Task: estimate the r2SCAN result for Al (Ia-3) (remark: without LO-TO splitting).
Answer: highest zone-center phonon 360 cm⁻¹

Q: What does SCAN+rVV10 give for C2Cl4N3P (Cmcm) (remark: doubtful)?
A: The electron effective mass is 4.99 electron masses.

Task: estimate the PET-OMat-S+D3(BJ) (machine-learned potential) result for Mg4Zn2S3Te3 (P3m1).
Answer: volume 25.9 Å³ per atom

Q: What does r2SCAN give for RbYbO2 (R-3m)?
A: The volume is 16.2 Å³ per atom.
Experiment gives RbYbO2 (R-3m) a volume of 16.15 Å³/atom (diffraction).

Task: estimate the SCAN result for VPd2Au (R-3m).
Answer: density of states within about 0.2 eV of the Fermi level 0.834 states/eV per atom and mean Fermi velocity 4.431 10⁵ m/s

Task: estimate the LDA result for Ca4SnGeS6 (C2/m).
Answer: volume 21.8 Å³ per atom

Q: What does SevenNet-0 (machine-learned potential) give for MgSc2SiN4 (I-42m) (using the MgGa2SiN4 cell parameters)?
A: The shear modulus (Hill average) is 27.42 GPa, the Young's modulus (Hill average) is 79.05 GPa, the elastic constant C11 is 281.7 GPa, the elastic constant C12 is 215.8 GPa, the elastic constant C13 is 231.2 GPa and the elastic constant C33 is 222.1 GPa.

Q: What does revTPSS give for PbHg2S2Se (Cmc21)?
A: The calculated band gap is 1.51 eV.

Q: What does HSE06 give for NaTaF6 (P42/mcm) (+2.25% shear strain between [001] and [110]) (remark: doubtful)?
A: The electron effective mass is 6.44 electron masses.

Task: estimate the PBEsol result for GdSc2ZnN (P4/mmm).
Answer: transverse speed of sound in a polycrystal 3.304 km/s and elastic Debye temperature 414.5 K

Q: What does rev-vdW-DF2 give for AgAlP2SeS5 (P1)?
A: The formation energy is -0.50 eV per atom.

Q: What does PET-OMat-S (machine-learned potential) give for A15 Nb3Si (Pm-3n) (biaxially strained by +1.2% in the (111) plane)?
A: The energy relative to the unstrained cell is 3.837 meV/atom and the mean in-plane stress, positive in tension is 3.011 GPa.

Q: What does r²SCAN+rVV10 give for MgGeS2 (P4/mmm)?
A: The formation energy is -0.96 eV per atom.

Q: What does r2SCAN give for NiRh2Al3 (P-3m1)?
A: The formation energy is -0.96 eV per atom.

Task: estimate the vdW-DF-C09 result for RbLiHfF6 (P312).
Answer: volume 16.9 Å³ per atom

Q: What does DD-r²SCANH give for CSe2 (carbon diselenide) (Cmce) (at 4.5 gigapascals)?
A: The calculated smallest direct gap is 2.126 eV.

Q: What does HSE06 give for Ac2OH4 (R-3m)?
A: The calculated band gap is 3.24 eV.

Task: estimate the OFR2 result for BaSbAsO6 (P-31m).
Answer: electron effective mass 0.55 electron masses

Task: estimate the r2SCAN result for ZnPb4S5 (R-3m).
Answer: volume 24.3 Å³ per atom

Q: What does HSE12s give for FePt3 (I4/mmm) (biaxially strained by +1.5% in the (001) plane) (remark: doubtful)?
A: The energy relative to the unstrained cell is 5.768 meV/atom and the mean in-plane stress, positive in tension is 4.062 GPa.

Task: estimate the rVV10 result for AsSBr (P-1).
Answer: lowest optical phonon at the zone centre (negative if imaginary) 28.40 cm⁻¹

Q: What does PBEsol give for PtBiSn6 (R-3) (remark: without LO-TO splitting)?
A: The highest zone-center phonon is 161 cm⁻¹.

Q: What does r²SCAN+rVV10 give for rhombohedral silver bismuth selenide (R-3m)?
A: The volume is 24.5 Å³ per atom.
Experimentally, AgBiSe2 (R-3m) has a volume of 24.77 Å³/atom (diffraction).

Task: estimate the r2SCAN result for Cd7BeS6Se2 (P3m1) (+1% biaxial strain in the (11-20) plane).
Answer: electron effective mass 0.16 electron masses